Calculated properties

Within DFT (r2SCAN), the Ag-Au compound AgAu₆ (#123) is found to have a V/N of 18.8 Å³/atom. Experimentally, C8H8Br2CoN4 (I4122) has a volume of 12.41 Å³/atom (293 K, diffraction). Within r²SCAN+rVV10, C₈H₈Br₂CoN₄ (#98) is found to have a V/N of 11.9 Å³/atom. H1 La1 O1 S1 (#11) was studied in DFT (r2SCAN), where its V/N equals 18.5 Å³/atom. Within DFT (r2SCAN), Y2MnRu3 (R-3m) is found to have a V/N of 17.8 Å³/atom. Within DFT (r2SCAN), cesium calcium fluoride (Cs₃CaF₇) (#8) is found to have a V/N of 23.9 Å³/atom. Within DFT (r2SCAN), the Sc-Ru-Al compound ScRu₂Al₁₀ (#63) is found to have a V/N of 15.8 Å³/atom. Within DFT (r2SCAN), La2Cu4AuSn3 (P-4m2) is found to have a V/N of 20.9 Å³/atom. Within r²SCAN+rVV10, IrSe2F (P3m1) is found to have a V/N of 20.0 Å³/atom.